Simulation summary

Crystal & Symmetry & measured & Functional & Lattice constant a [Å] & Lattice constant b [Å] & Lattice constant c [Å] \\
\hline
orthorhombic SiSe$_{2}$ & Ibam & a = 6.003 Å (quoted from Pearson's Handbook, on the paper's own axes) & r2SCAN+D3(BJ) & 5.938 & 9.704 & 5.840 \\